First-principles data

## SnSi5C6 (P3m1)
r2SCAN meta-GGA results
lattice parameter a: 3.160 Å
unit-cell edge length c: 15.59 Å

## HfTe5 (Cmcm)
PBE+D3(BJ) results
lattice parameter a: 3.952 Å
unit-cell edge length b: 14.26 Å
unit-cell edge length c: 13.51 Å
theoretical density: 7.123 g/cc
⟨d_NN⟩: 2.886 Å
average layer-to-layer distance: 7.128 Å
experiment: a = 3.971, b = 14.499, c = 13.729 Å (295 K, powder diffraction, on the paper's own axes), density 6.806 g/cm³ (298 K, pycnometry)

## In2GaAlO6 (R3), Si substituting for Al, 1 in 4
DFT (PBEsol) results
lattice parameter a: 5.222 Å
unit-cell edge length c: 13.55 Å
average distance from the dopant site to its 6 nearest neighbors: 1.835 Å
per-atom volume change ΔV/V_0: 0.216 %

## Nb3CN2 (Immm)
DFT (PBE) results
lattice parameter a: 3.131 Å
unit-cell edge length b: 4.426 Å
unit-cell edge length c: 9.519 Å
theoretical density: 8.024 g/cc
⟨d_NN⟩: 2.189 Å
minimum atomic pair distance r_min: 2.162 Å

## B2 CoGa (Pm-3m)
DFT (PBE) results
lattice parameter a: 2.891 Å
theoretical density: 8.844 g/cc
⟨d_NN⟩: 2.503 Å
minimum atomic pair distance r_min: 2.503 Å
experiment: a = 2.875 Å (B2)

## ordered Ge0.25Si0.75 (Amm2), As on the Ge site (As_{Ge}), under +0.75% of biaxial strain in the (11-20) plane, 1 in 8
DFT (PBEsol) results
lattice parameter a: 12.88 Å
unit-cell edge length b: 3.852 Å
unit-cell edge length c: 6.756 Å
average distance from the dopant site to its 4 nearest neighbors: 2.442 Å
per-atom volume change ΔV/V_0: -0.217 %

## ordered Hf0.6Ti0.4N (C2/m)
DFT (PBE) results
lattice parameter a: 10.42 Å
unit-cell edge length b: 3.149 Å
unit-cell edge length c: 7.697 Å
theoretical density: 10.59 g/cc
⟨d_NN⟩: 2.184 Å
β (conventional cell): 119.4 deg

## V2H (I41/amd), Ni substituting for V, 12.5% Ni
DFT (PBEsol) results
lattice parameter a: 5.762 Å
unit-cell edge length c: 6.584 Å
average distance from the dopant site to its nearest neighbor: 1.811 Å
per-atom volume change ΔV/V_0: -2.200 %

## Pt5InPb (P4/mmm)
DFT (PBE) results
lattice parameter a: 4.020 Å
unit-cell edge length c: 8.057 Å

## ScIn2AlN4 (Cm)
r2SCAN meta-GGA results
lattice parameter a: 12.44 Å
unit-cell edge length b: 3.426 Å
unit-cell edge length c: 5.915 Å
theoretical density: 5.352 g/cc
⟨d_NN⟩: 2.004 Å
β (conventional cell): 118.4 deg

## GaAl5P6 (Pm), As substituting for P (site 6 of 6), 1 in 12
DFT (PBEsol) results
lattice parameter a: 6.718 Å
unit-cell edge length b: 3.879 Å
unit-cell edge length c: 9.490 Å
average distance from the dopant site to its 4 nearest neighbors: 2.427 Å
per-atom volume change ΔV/V_0: 0.939 %

## Ge3Si12P (P1), far pair
r2SCAN meta-GGA results
lattice parameter a: 7.761 Å
unit-cell edge length b: 7.736 Å
unit-cell edge length c: 12.70 Å
shortest P–P distance: 4.444 Å